Calculated properties

| Crystal | Space group | Case | Method | Remark | Result | measured |
|---|---|---|---|---|---|---|
| chalcopyrite AgGaSe2 | I-42d | (110) slab, d_slab = 4.3 Å | HSE06@PBE | - | electron affinity 3.62 eV | - |
| Cd2HgTe3 | Pm | substitutional indium on the cadmium site (site 4 of 4), substitution level 1/8 | rev-vdW-DF2 | doubtful: it includes the strain energy of another functional's geometry | substitution energy 0.57 eV | - |
| CoC2N2S2 | C2/m | 2D sheet, 2 monolayers | rev-vdW-DF2 | - | largest spin moment on one atom 0.772 μB | - |
| Li2CdPd | Fm-3m | substitutional gallium on the palladium site, substitution level 1/8 | r2SCAN | - | substitution energy 0.43 eV | - |
| 2H-WTe2 | - | 2D sheet, 1L | rVV10 | - | mean electron effective mass 0.32 electron masses | - |
| Co2Si | Pnma | (010) slab, d_slab = 5.6 Å | PBE | - | mean distance to the nearest neighbour 2.311 Å; distance between the film's outermost nuclei 3.885 Å; shortest distance between two atoms 2.281 Å | - |
| CdO | F-43m | (110) surface, 7.1 Å film | PBE | - | ionization potential 5.66 eV | - |
| ScGe2InTe5 | P3m1 | - | rVV10 | - | density of states within about 0.4 eV of the Fermi level 0.275 states/eV per atom | - |
| HgZn2SeTe2 | Imm2 | (100) slab, d_slab = 8.6 Å | HSE06@PBE | - | calculated smallest direct gap 1.941 eV | - |
| LaBi3 | Pm-3m | - | MACE-MPA-0 (machine-learned potential) | - | volume 31.5 Å³ per atom | - |
| MgHgS2 | R3m | - | HSE06@PBE | - | calculated smallest direct gap 1.777 eV | - |
| Ba2MnCoO6 | P-3m1 | - | PBEsol | doubtful | volume 12.8 Å³ per atom | - |
| Mo4S4SeTe3 | P3m1 | Sb substituting for Te (site 3 of 3), 1 in 9 | LDA | doubtful: it includes the strain energy of another functional's geometry | substitution energy 0.58 eV | - |
| IrMn | P4/mmm | (110) slab, d_slab = 9.2 Å | PBEsol | doubtful | net magnetic moment 1.06 μB per atom | - |
| TiGe2O6 | C2 | (001) slab, d_slab = 5.8 Å | PET-OMAD-S (machine-learned potential) | - | surface energy 1.40 J/m² | - |
| ordered Rb2S0.5Te0.5 | R-3m | neutral missing rubidium atom (4-fold site), 24-atom supercell | r2SCAN | - | mean outward shift of the defect site's first shell of neighbours 0.081 Å; largest shift of a host atom 0.260 Å | - |
| IrSn2 | Fm-3m | substitutional antimony on the tin site, with 6.25% antimony | PBEsol | doubtful: the k-mesh, or the interpolation on it, may be too coarse | density of states within about 0.4 eV of the Fermi level 0.408 states/eV per atom | - |
| face-centered cubic Ti | - | - | PET-OMat-S (machine-learned potential) | - | volume 17.2 Å³ per atom | Ti (P63/mmc): volume 17.66 Å³/atom (diffraction) |
| ordered In0.75Ga0.25S | Cm | 2D sheet, 2 monolayers | PBE+D3(BJ) | - | calculated band gap 1.44 eV | - |
| Ga2Al2SiO8 | C2/m | (001) slab, d_slab = 7.4 Å | LDA | - | ionization potential 7.01 eV | - |
| HfGeO4 | Cmmm | (100) slab, d_slab = 6.5 Å | PBEsol | - | ionization potential 8.05 eV | - |
| BaSrLaRuO6 | R3 | - | MACE-MPA-0 (machine-learned potential) | - | bulk modulus 114 GPa | - |
| Ni2In3 | P-3m1 | (10-10) slab, d_slab = 3.8 Å | PBE | - | work function 4.21 eV | - |
| ordered Sc0.5Al0.5N | C2/m | (010) slab, d_slab = 4.5 Å | SevenNet-0 (machine-learned potential) | - | surface energy 2.68 J/m² | - |